Calculated properties

Calculations on CuNa2S4Sb (I-42m, No. 121) with r²SCAN (remark: without LO-TO splitting) yield an ω_max(Γ) of 348 cm⁻¹.

With r²SCAN+rVV10, we obtain for S2Se2SnTi (P3m1, No. 156) (at a pressure of 6 GPa) (remark: without LO-TO splitting) an ω_max(Γ) of 372 cm⁻¹.

Calculations on Ni5Pt (P-6m2, No. 187) (+0.75% equibiaxial strain in (0001)) with PET-OMat-S (machine-learned potential) (remark: without LO-TO splitting) yield an ω_max(Γ) of 281 cm⁻¹.

With rVV10, we obtain for Bi3InSe6 (R3m, No. 160) (remark: without LO-TO splitting) an ω_max(Γ) of 174 cm⁻¹.

Calculations on Ag2Ga2LaSr (P-3m1, No. 164) with HSE06 (remark: doubtful: it relaxed to a cell whose proportions differ from the given one's by over 8%; without LO-TO splitting) yield an ω_max(Γ) of 153 cm⁻¹.

Calculations on GeHfNi2 (P63/mmc, No. 194) with MACE-MPA-0 (machine-learned potential) (remark: without LO-TO splitting) yield an ω_max(Γ) of 242 cm⁻¹.

With PBEsol, we obtain for AlN (F-43m) (-3% uniaxial strain along [110]) (remark: without LO-TO splitting) an ω_max(Γ) of 678 cm⁻¹. In the lab, AlN (F-43m) shows a highest zone-centre phonon of 646 cm⁻¹ (film, infrared spectroscopic ellipsometry).

With PBEsol, we obtain for FeLiO6Ti2 (R3, No. 146) (remark: not the ground state; without LO-TO splitting) an ω_max(Γ) of 710 cm⁻¹.

With PBEsol, we obtain for CaSe5Zn4 (I-4m2, No. 119) (remark: without LO-TO splitting) an ω_max(Γ) of 282 cm⁻¹.

Calculations on α-perfluoromethane (at a pressure of 4 GPa) with PET-OMAD-S+D3(BJ) (machine-learned potential) (remark: without LO-TO splitting) yield an ω_max(Γ) of 1274 cm⁻¹.

Calculations on LiBaBi (P-6m2) with PET-MAD-S 1.6 (machine-learned potential) (remark: without LO-TO splitting) yield an ω_max(Γ) of 318 cm⁻¹.

Calculations on LuC3O6H3 (R3m) with r²SCAN (remark: without LO-TO splitting) yield an ω_max(Γ) of 3085 cm⁻¹.